NaBa3Eu3Si6O20 (Ama2): theory against experiment

Volume. Calculations give 14.93 Å³/atom with r²SCAN. Measurements give 14.87 Å³/atom (293 K, diffraction).